Simulation summary

Compound & Space group & Case & Theory & Remark & Result & expt. \\
\hline
orthorhombic VLaLiAs2 & Pmmm & ferromagnetic (001) sheets with alternating magnetization & WC & - & density of electronic states g(E) within roughly 0.4 eV on either side of the Fermi level 0.631 states/eV per atom; largest on-site spin moment 2.026 μ_B & - \\
rutile SnO2 & - & - & MACE-MPA-0 (machine-learned potential) & - & energy difference ΔE with respect to the C2/c phase -267.8 meV atom⁻¹ & - \\
K2ZrMoO6 & P4/mmm & at 6 GPa & PBEsol & - & density of electronic states g(E) within roughly 0.2 eV on either side of the Fermi level 0.113 states/eV per atom & - \\
rock-salt YP & Fm-3m & - & PBE+SOC & - & theoretical band gap Eg 0.00 eV & band gap = 1.0 eV \\
hexagonal MoNbS4 & P-6m2 & - & LDA & doubtful: it includes the strain energy of another functional's geometry & E_f -1.16 eV atom⁻¹ & - \\
tetragonal Hf2PbSrO6 & P4/nbm & - & LDA & - & E_f -3.44 eV atom⁻¹ & - \\
rhombohedral AlScGaInSe6 & R3 & - & PBE & - & directionally averaged hole effective mass (harmonic mean) 0.733 m_0 & - \\
tetragonal LaSbTe & P4/nmm & +0.8% equibiaxial strain in (110) & PBE & - & ΔE vs. the undeformed cell 1.582 meV atom⁻¹; average of the two in-plane principal stresses (tension taken as positive) 0.985 GPa & - \\
triclinic VMn3Hg2O8 & P-1 & - & PBE+U & - & largest on-site spin moment 4.570 μ_B & - \\
trigonal B2AsSb & P3m1 & -2.4% biaxial strain in (0001), no Poisson relaxation & PBEsol & - & lowest zone-center optical phonon frequency (negative if imaginary) 104.0 cm-1 & - \\
Mo2S3Te & - & sheet & PBE & - & directionally averaged hole effective mass (harmonic mean) 1.401 m_0 & - \\
BiPN2F2 & - & 2D form & PBEsol & doubtful & cell parameter a 5.021 Å; b lattice parameter 5.982 Å & - \\
Nb4Ni2C & Fd-3m & - & PBE & - & cell parameter a 11.73 Å & a = 11.64 Å (powder) \\
trigonal ZrSiC2 & P3m1 & - & MACE-MPA-0+D3(BJ) (machine-learned potential) & - & lowest zone-center optical phonon frequency (negative if imaginary) -68.96 cm-1 & - \\
η-InCu2 & P63/mmc & fixed Ni2In cell & PBEsol & - & average distance from each atom to its closest neighbor 2.497 Å; average Cu-site bond length (first coordination sphere) 2.704 Å & - \\
monoclinic Al7Cu & C2/m & -1.2% equibiaxial strain in (001) & r²SCAN & - & d_max from Al to its first coordination shell 2.835 Å; strain component in the direction normal to (001) 0.894 % & - \\
rhombohedral SnCd2GeO6 & R3 & -0.5% equibiaxial strain in (0001) & PET-MAD-S 1.6 (machine-learned potential) & - & ΔE vs. the undeformed cell 0.705 meV atom⁻¹; average of the two in-plane principal stresses (tension taken as positive) -1.987 GPa & - \\
orthorhombic Ga2PAs & Pmn21 & -1% equibiaxial strain in (001) & PBEsol & - & electron effective mass m* 0.07 m_0 & - \\
Fe5Pd3Pt2 & R-3m & - & PBE & - & ρ_calc 11.52 g/cm³; average distance from each atom to its closest neighbor 2.570 Å; cell parameter a 4.318 Å; length of lattice vector c 26.48 Å; average Pd-site bond length (first coordination sphere) 2.780 Å & - \\
Ta2CN & P4/nmm & +3% biaxial strain in the (100) plane, other dimensions held & PBE & - & average distance from each atom to its closest neighbor 2.229 Å; shortest C–neighbor distance in the first coordination shell 2.208 Å; d_max from C to its first coordination shell 2.256 Å & - \\
orthorhombic LiC & Immm & -1% equibiaxial strain in (001) & MACE-MPA-0 (machine-learned potential) & without LO-TO splitting & top zone-centre optical mode 1766 cm-1 & unstrained LiC (Immm): highest zone-centre phonon = 1872 cm⁻¹ (powder, Raman at room temperature) \\
tetragonal NiMnMg6O8 & P4/mmm & - & PBE+U & - & cell volume per atom 9.8 A^3/atom & - \\
cubic TcO3 & Pm-3m & - & LDA & - & cell volume per atom 12.7 A^3/atom & - \\
WMoS2Te2 & P3m1 & - & rVV10 & - & cell volume per atom 22.2 A^3/atom & - \\